At the r2SCAN meta-GGA level, monoclinic Zr2TiPtSi4 (Pm) ((001) biaxial strain, ε = +2%) shows a density of states within about 0.2 eV of the Fermi energy of 0.469 states/eV per atom, a ΔE vs. the undeformed cell of 2.770 meV per atom and a mean in-plane stress (negative in compression) of 1.961 GPa.
At the DFT-LDA level, Ti2SiGe (Pmmm) (-1.5% biaxial strain in the (001) plane) shows a density of states within about 0.2 eV of the Fermi energy of 0.591 states/eV per atom, a ΔE vs. the undeformed cell of 4.614 meV per atom and a mean in-plane stress (negative in compression) of -3.683 GPa.
At the WC level, rhombohedral LiPd (R-3m) shows a bulk modulus of 91 GPa.
At the DFT-LDA level, Lu2GaScS6 (P-6m2) shows a min. optical phonon freq. at Γ (imag. as negative) of -122.2 cm⁻¹.
According to DFT (PBE), orthorhombic TmFeSi3 (Cmmm) has an a-axis length of 3.937 Å, a lattice constant b of 20.98 Å and a unit-cell edge length c of 3.956 Å.
According to DFT (PBE), hexagonal CuIr (P-6m2) (remark: without LO-TO splitting) has a highest Γ-point phonon frequency of 251 cm⁻¹.
At the HSE06 hybrid DFT level, cubic BaZrO3 ((001) biaxial strain, ε = +1.5%) shows a calculated E_g^dir of 4.758 eV. Measurements on unstrained BaZrO3 (cubic perovskite, Pm-3m) find a smallest direct gap of 4.89 eV (UV-visible transmittance).
According to DFT (PBEsol), 33R-SiC has an a-axis length of 3.079 Å, a unit-cell edge length c of 83.09 Å, a density of 3.221 g cm⁻³ and an average distance from each atom to its closest neighbor of 1.885 Å. When SiC (R3m) is measured, a = 3.073, c = 82.94 Å (33R). When SiC (trigonal) is measured, the density is 3217 kg/m³ (293 K).